Simulation summary

PET-OMAD-S (machine-learned potential) gives Sn2Ge5Si5 [P1] a bulk modulus B0 of 67 GPa.
MACE-MPA-0 (machine-learned potential) gives WCoNiSi6 [P3m1] a bulk modulus B0 of 159 GPa.
PET-OMat-S (machine-learned potential) predicts that B2 RuAl has a bulk modulus B0 of 195 GPa. When RuAl (Pm-3m) is measured, the bulk modulus is 208 GPa (polycrystal, experimental column of Table 8).
SevenNet-l3i5+D3(BJ) (machine-learned potential) gives ScLaBiFeO6 [R3] a bulk modulus B0 of 73 GPa.
PET-MAD-S 1.6 (machine-learned potential) gives In2GaSb2As [Cm] a bulk modulus B0 of 48 GPa.
SevenNet-l3i5 (machine-learned potential) gives CrCoTe2 [P-3m1] a bulk modulus B0 of 83 GPa.
PET-MAD-S 1.6 (machine-learned potential) gives In4NSb3 [P-4m2] a bulk modulus B0 of 55 GPa.
LDA predicts that Fe [Fm-3m] (remark: doubtful) has a bulk modulus B0 of 346 GPa. Measurements on Fe (bcc, Im-3m) find a bulk modulus of 173 GPa.
PBEsol gives rock-salt NbN a bulk modulus B0 of 334 GPa. As measured, NbN (Fm-3m) has a bulk modulus of 348 GPa.
MACE-MPA-0 (machine-learned potential) gives SrBaH4 [P4/mmm] a bulk modulus B0 of 32 GPa.
PET-OMAD-S (machine-learned potential) predicts that ZrTiC2 [Pmmn] (remark: doubtful: it relaxed to a cell whose proportions differ from the given one's by over 8%) has a bulk modulus B0 of 220 GPa.
LDA gives Ba2ScTaO6 [P4/mmm] a bulk modulus B0 of 172 GPa.
PBEsol predicts that PtGe [F-43m] (in the SnGe lattice) has a bulk modulus B0 of 12 GPa.
PET-MAD-S 1.6 (machine-learned potential) predicts that Cd3S2Se [I-4m2] has a bulk modulus B0 of 56 GPa.
PBE predicts that alpha-Sn [Fd-3m] has a bulk modulus B0 of 36 GPa. Experimentally, it has a bulk modulus of 43 GPa (diamond cubic (alpha)).
MACE-MPA-0 (machine-learned potential) predicts that C [Fd-3m] has a bulk modulus B0 of 359 GPa. When it is measured, the bulk modulus is 440 GPa (diamond).
SevenNet-l3i5 (machine-learned potential) gives Mg2Zn2S3Se [P3m1] a bulk modulus B0 of 58 GPa.
LDA predicts that cubic BaTiO3 [Pm-3m] has a bulk modulus B0 of 195 GPa. In experiments on it, the bulk modulus is 200 GPa (cubic perovskite).
r²SCAN gives alpha-PbO2-type SnO2 [Pbcn] a bulk modulus B0 of 200 GPa. Measurements on it find a bulk modulus of 208 GPa (powder, X-ray diffraction in a diamond anvil cell).
PET-OMat-S (machine-learned potential) predicts that MoCrC2 [P6_3/mmc] has a bulk modulus B0 of 349 GPa.
optB88-vdW gives Cs2AgBiBr6 double perovskite a bulk modulus B0 of 25 GPa. When Cs2AgBiBr6 (Fm-3m) is measured, the bulk modulus is 27.3 GPa.
PET-OMat-S (machine-learned potential) gives Cs2Mg2SbBi [P4mm] a bulk modulus B0 of 15 GPa.
rVV10 predicts that L12 Ag3In has a bulk modulus B0 of 78 GPa.
PET-OMat-S (machine-learned potential) predicts that PdNi3Ti2Si2 [Pmm2] has a bulk modulus B0 of 166 GPa.
MACE-MPA-0 (machine-learned potential) predicts that RbLiTa2O6 [Pmm2] has a bulk modulus B0 of 124 GPa.
MACE-MPA-0 (machine-learned potential) gives rock-salt NbC (in the NbN lattice) a bulk modulus B0 of 391 GPa. In the lab, unstrained NbC (Fm-3m) shows a bulk modulus of 300 GPa (room-temperature experiment of Brown et al. 1966).
PBEsol predicts that Ba2AlTaO6 [P4/mmm] has a bulk modulus B0 of 173 GPa.
LDA predicts that face-centered cubic Pt has a bulk modulus B0 of 312 GPa. As measured, it has a bulk modulus of 278.3 GPa (300 K).
MACE-MPA-0 (machine-learned potential) predicts that YSc2AlN4 [P4/mmm] has a bulk modulus B0 of 182 GPa.
GFN1-xTB (tight binding) predicts that Co3Ni2Si10 [C2/m] has a bulk modulus B0 of 134 GPa.
EAM (force field) predicts that Co2AlCu [P-6m2] has a bulk modulus B0 of 113 GPa.
SevenNet-0 (machine-learned potential) predicts that SbVO4 [I-4m2] (remark: not the ground state) has a bulk modulus B0 of 137 GPa.